Computed values

crystal	space group	system	method	result	observed
Ir2ZnB2	I4/mmm	-	DFT (PBEsol)	a-axis length 2.962 Å; c-axis lattice parameter 12.56 Å; calculated density 14.21 g/cm³; average nearest-neighbor distance 2.221 Å; minimum nearest-neighbour distance 2.094 Å	a = 2.963, c = 12.621 Å (diffraction)
Ti2NbN3	P-3m1	O substituting for N (next to 6 Ti), 1 in 12	DFT (PBE)	a-axis length 3.042 Å; c-axis lattice parameter 7.519 Å; mean distance between the dopant and its 6 nearest neighbours 2.229 Å; lattice volume change on a per-atom basis 0.410 %	-
YRu3B2	No. 191	Lu_Y center, 25% Lu doping	r2SCAN meta-GGA	a-axis length 5.476 Å; c-axis lattice parameter 3.014 Å; mean distance between the dopant and its 20 nearest neighbours 3.121 Å; lattice volume change on a per-atom basis -0.400 %	-
ThReB4	Cmmm	-	r2SCAN meta-GGA	a-axis length 7.480 Å; b-axis lattice constant 9.571 Å; c-axis lattice parameter 3.738 Å; calculated density 11.45 g/cm³; average nearest-neighbor distance 2.029 Å; average nearest-neighbor distance around Re (CN = 11) 2.441 Å	-
TiVO4	Cmmm	-	DFT (PBEsol)	a-axis length 6.441 Å; b-axis lattice constant 6.502 Å; c-axis lattice parameter 2.877 Å	-
zircon-type HfSiO4	-	P_O center, 1-in-24 replacement	DFT (PBE)	a-axis length 6.734 Å; c-axis lattice parameter 6.113 Å; average distance from the dopant site to its nearest neighbor 2.069 Å; lattice volume change on a per-atom basis 4.327 %	-
TiCo6Ge6	No. 191	-	DFT (PBEsol)	a-axis length 4.951 Å; c-axis lattice parameter 7.620 Å; calculated density 8.594 g/cm³; average nearest-neighbor distance 2.414 Å; average nearest-neighbor distance around Ge (CN = 6) 2.438 Å	-
Sc3Ga2N5	C2/m	O substituting for N (next to 3 Ga and 3 Sc), 1 in 15	DFT (PBEsol)	a-axis length 10.30 Å; b-axis lattice constant 3.106 Å; c-axis lattice parameter 7.565 Å; mean distance between the dopant and its 6 nearest neighbours 2.250 Å; lattice volume change on a per-atom basis -0.070 %	-
InGaO3	No. 155	Ge_Ga center, 12.5% Ge doping	DFT (PBE)	a-axis length 5.367 Å; c-axis lattice parameter 14.13 Å; mean distance between the dopant and its 6 nearest neighbours 1.985 Å; lattice volume change on a per-atom basis 0.883 %	-
Si	No. 166	C_Si center, (111)-oriented, in-plane biaxial strain of +1%, 1 of 32 sites doped	DFT (PBEsol)	a-axis length 3.879 Å; c-axis lattice parameter 9.200 Å; mean distance between the dopant and its 4 nearest neighbours 2.009 Å; lattice volume change on a per-atom basis -1.874 %	-
Zr2CO	No. 123	-	DFT (PBEsol)	a-axis length 3.257 Å; c-axis lattice parameter 4.595 Å; calculated density 7.168 g/cm³; average nearest-neighbor distance 2.297 Å; minimum nearest-neighbour distance 2.297 Å	-
MnFe2Pt4Ni5	P4mm	-	DFT (PBEsol)	a-axis length 3.755 Å; c-axis lattice parameter 10.60 Å	-
TiAl	No. 47	Zn_Ti center (next to 5 Al and 7 Ti), 8.33% Zn doping	DFT (PBE)	a-axis length 3.062 Å; b-axis lattice constant 3.797 Å; c-axis lattice parameter 8.608 Å; mean distance between the dopant and its 12 nearest neighbours 2.891 Å; lattice volume change on a per-atom basis -0.635 %	-
LuScB2S6	No. 148	Pb_Lu center, 1-in-4 replacement	r2SCAN meta-GGA	a-axis length 6.057 Å; c-axis lattice parameter 19.23 Å; mean distance between the dopant and its 6 nearest neighbours 2.819 Å; lattice volume change on a per-atom basis 1.359 %	-
CuPt	No. 123	-	DFT (PBE)	a-axis length 2.758 Å; c-axis lattice parameter 10.92 Å	-
NaCl-type ScP	-	-	DFT (PBEsol)	a-axis length 5.251 Å; calculated density 3.483 g/cm³; average nearest-neighbor distance 2.625 Å; minimum nearest-neighbour distance 2.625 Å	a = 5.312 Å (X-ray diffraction), density = 3.365 g/cm³ (NaCl type, powder, x-ray density)
NiCoO2	No. 166	-	DFT (PBEsol)	a-axis length 2.780 Å; c-axis lattice parameter 16.69 Å; calculated density 6.671 g/cm³; average nearest-neighbor distance 1.820 Å; minimum nearest-neighbour distance 1.800 Å	-
TaSiC2	No. 160	-	r2SCAN meta-GGA	a-axis length 3.203 Å; c-axis lattice parameter 16.60 Å	-
NiBrI	R3m	Cl substituting for I, 1 in 8	PBE+D3(BJ)	a-axis length 3.753 Å; c-axis lattice parameter 18.29 Å; mean distance between the dopant and its 3 nearest neighbours 2.432 Å; lattice volume change on a per-atom basis -1.523 %	-
Al2SeS	No. 187	biaxially strained by +1.5% in the ordered crystal's own (0001) plane	PBE+D3(BJ)	a-axis length 3.691 Å; c-axis lattice parameter 15.86 Å	-
Mg2AlB6	No. 191	-	DFT (PBEsol)	a-axis length 3.040 Å; c-axis lattice parameter 10.21 Å	-
MnSb2F12	-	nanosheet	r2SCAN meta-GGA	a-axis length 5.108 Å; b-axis lattice constant 5.541 Å; thickness d from the bottommost to the topmost atom 7.390 Å	-
SiGe	No. 45	-	r2SCAN meta-GGA	a-axis length 6.787 Å; b-axis lattice constant 6.795 Å; c-axis lattice parameter 6.791 Å; calculated density 4.272 g/cm³; average nearest-neighbor distance 2.368 Å; d_min (non-H atoms only) 2.368 Å	-
Cd6S5Se	P3m1	Bi substituting for Cd (site 3 of 6), 1 in 18	DFT (PBE)	a-axis length 4.243 Å; c-axis lattice parameter 21.03 Å; mean distance between the dopant and its 4 nearest neighbours 2.819 Å; lattice volume change on a per-atom basis 2.337 %	-